Simulation summary

| Compound | Space group | Theory | Remark | ΔHf [eV atom⁻¹] | observed |
|---|---|---|---|---|---|
| tetragonal LaMg2Cu2 | I4/mmm, #139 | MACE-MPA-0 (machine-learned potential) | - | -0.15 | - |
| monoclinic WNiSi2 | Cm, #8 | MACE-MPA-0 (machine-learned potential) | - | -0.21 | - |
| tetragonal NbIr2Cu | P4/mmm, #123 | OFR2 | - | -0.37 | - |
| Ba2Mg2P2O | P63/mmc | GGA-PBEsol | - | -1.48 | - |
| Sr2La2O2S3 | C2/m | LDA | - | -2.76 | - |
| Sc4Al3N7 | R3m | GGA-PBEsol | - | -1.69 | - |
| trigonal Sn2Se3Te | P3m1, #156 | BEEF-vdW | - | -0.25 | - |
| monoclinic BaCa3Ag4Sn4 | C2, #5 | BLYP | doubtful: it includes the strain energy of another functional's geometry | -0.48 | - |
| TaZr2Si3C6 | P3m1 | r²SCAN | - | -0.11 | - |
| tetragonal Ta2Mo4CrWN4 | I4mm, #107 | SevenNet-l3i5 (machine-learned potential) | - | -0.53 | - |
| Zr3NbGa2C2 | P3m1 | r²SCAN | - | -0.80 | - |
| Ca2MgTe3 | P-3m1 | LDA | - | -1.40 | - |
| tetragonal BaNi2Si2N | I4/mmm, #139 | r2SCAN+rVV10 | - | -0.79 | - |
| tetragonal ZrPtO4 | I41md, #109 | vdW-DF-C09 | doubtful: it includes the strain energy of another functional's geometry | -2.20 | - |
| rhombohedral Ag2TeBr6 | R-3, #148 | LDA | - | -0.63 | - |
| tetragonal CrCo5 | P4/mmm, #123 | r2SCAN+rVV10 | doubtful: it includes the strain energy of another functional's geometry | 0.10 | - |
| CsScTe2 | P63/mmc | MACE-MPA-0 (machine-learned potential) | - | -1.26 | - |
| trigonal W3Rh2Pt | P3m1, #156 | r²SCAN | - | 0.03 | - |
| rhombohedral BeCd2ZnS4 | R3m, #160 | LAK | doubtful: it includes the strain energy of another functional's geometry | -0.93 | - |
| tetragonal Y2PtCu | P4/mmm, #123 | PET-MAD-S 1.6 (machine-learned potential) | - | -0.80 | - |
| tetragonal SnS2 | I-42d, #122 | GGA-PBEsol | - | -0.33 | SnS2 (P-3m1): formation enthalpy = -153 kJ/mol, or -0.529 eV per atom |
| orthorhombic HfSi2GeO8 | Cmm2, #35 | optPBE-vdW | - | -2.66 | - |
| tetragonal W2P | I4/mcm, #140 | PET-OMat-S (machine-learned potential) | - | -0.03 | - |
| orthorhombic Ti2VGe6 | C222, #21 | r2SCAN+SOC | - | -0.30 | - |
| orthorhombic Y2Co2Cu | Immm, #71 | GGA-PBEsol | - | -0.18 | - |
| cubic ZrFe4Pd | F-43m, #216 | HSE | - | -0.18 | - |
| MoPt2S6 | C2/m | r²SCAN | doubtful: it includes the strain energy of another functional's geometry | -0.47 | - |
| rhombohedral Sc2GeSe | R-3m, #166 | AM05 | - | -1.26 | - |
| orthorhombic MoIr5 | Cmmm, #65 | HSE | - | -0.25 | - |
| triclinic RbScZnBr3Cl3 | P1, #1 | r2SCAN+rVV10 | - | -1.97 | - |
| Ba2AuCuAl6 | R-3m | PET-OMat-S (machine-learned potential) | - | -0.25 | - |
| orthorhombic HfZr2TiN4 | Pmmm, #47 | GGA-PBEsol | - | -1.87 | - |